Simulation summary

indium aluminum nitride (In2AlN3) (P-3m1, #164), at 2 gigapascals | DFT-LDA | V/N: 10.7 Å³/atom
hafnium titanium niobium nitride (HfTiNb2N4) (P2/m, #10) | DFT (PBEsol) | min. Ti–1NN distance: 2.137 Å | longest center-to-vertex distance in the Ti coordination polyhedron: 2.141 Å
Ag-Al compound AgAl3 (P4/mmm, #123) | EAM (force field) | lowest zone-center optical phonon frequency (negative if imaginary): 95.28 cm⁻¹
KNbO6SrZr (P4/nmm, #129), under biaxial strain of +2.25% in the (001) plane, other dimensions fixed | r2SCAN meta-GGA | mean nearest-neighbour distance: 2.203 Å | min. K–1NN distance: 2.916 Å | longest center-to-vertex distance in the K coordination polyhedron: 2.953 Å
zinc-blende BP (F-43m), -4.5% uniaxial strain along [111], other dimensions held | GFN1-xTB (tight binding) | total energy per atom referenced to zero strain: 30.53 meV per atom | uniaxial stress (+ tensile, − compressive): -18.84 GPa
Cu2ClI (Pmc21) | DFT (PBE) | formation enthalpy: -0.31 eV/atom
BiLiReSb (I4/mmm, #139) | MACE-MPA-0 (machine-learned potential) | V/N: 22.3 Å³/atom
lead zirconium titanium oxide (Pb3ZrTi2O9) (Cmmm, #65) | DFT (PBEsol) | conduction-band effective mass: 0.69 mₑ
lead tin zirconium oxide (Pb3SnZr2O9) (Cmmm, #65), at 12 gigapascals | revTPSS (remark: doubtful) | conduction-band effective mass: 0.28 mₑ
SnGeSe4 (P-3m1) | DFT-LDA | bulk elastic modulus: 41 GPa
Ag-Cu-Al compound AgCu2Al3 (Fmm2, #42), under biaxial strain of +0.8% in the (001) plane | EAM (force field) | total energy per atom referenced to zero strain: 0.557 meV per atom | average in-plane normal stress (+ tensile, − compressive): 0.696 GPa
ordered Sn0.5Ge0.5Te (P4mm, #99) | r²SCAN+rVV10 | DOS within ~0.2 eV of EF: 0.340 states/eV per atom | mean Fermi velocity ⟨vF⟩: 4.996 10⁵ m/s
rubidium scandium tantalum oxide (Rb2ScTa2O8) (P4/mmm, #123) | DFT (PBE) | V/N: 16.8 Å³/atom
ordered In0.75Ga0.25P (Amm2, #38) | B3LYP | theoretical minimum direct band gap: 1.807 eV [expt.: In0.75Ga0.25P (P63mc): band gap = 1.6 eV (nanostructure, 10 K, photoluminescence assigned to band-to-band emission)]
niobium antimonide (Nb3Sb) (Pm-3n, #223), under biaxial strain of -1% in the (111) plane | r²SCAN+rVV10 | DOS within ~0.2 eV of EF: 0.505 states/eV per atom
CuAu-ordered In0.5Ga0.5P | DFT (PBEsol) | theoretical minimum direct band gap: 0.901 eV [expt.: In0.5Ga0.5P (alloy, F-43m): band gap = 1.9 eV (295 K)]
HfTi7N8 (P2/m), -1.5% biaxial strain in the (100) plane | PET-OMAD-S (machine-learned potential) | V/N: 9.4 Å³/atom
yttrium platinum tin phosphide (YPt2SnP) (P4/nmm, #129) | DFT-LDA | DOS within ~0.2 eV of EF: 0.424 states/eV per atom
Cu2O (Pn-3m) | RPBE+D3 | V/N: 13.6 Å³/atom [expt.: volume = 12.97 Å³/atom (diffraction)]
bismuth cadmium sulfide (Bi2CdS4) (I-42d, #122), at 2 gigapascals | DFT (PBE) | relative volume variation: -4.405 %
MgSeSnTe (P3m1, #156) | PBE0@PBE | theoretical bandgap: 1.39 eV
ordered Ge1.5Si1.5N4 (C2, #5), under biaxial strain of +2.4% in the (010) plane | PBE0@PBE | theoretical minimum direct band gap: 4.732 eV
Sn3Ge3Si4 (Imm2), -0.75% biaxial strain in the (001) plane | DFT (PBE) | DOS within ~0.2 eV of EF: 0.086 states/eV per atom | total energy per atom referenced to zero strain: 1.046 meV per atom | average in-plane normal stress (+ tensile, − compressive): -0.799 GPa
Fe-Co compound FeCo2 (R3m, #160), under biaxial strain of +1.5% in the (10-10) plane | SevenNet-l3i5 (machine-learned potential) | total energy per atom referenced to zero strain: 5.214 meV per atom | average in-plane normal stress (+ tensile, − compressive): 4.616 GPa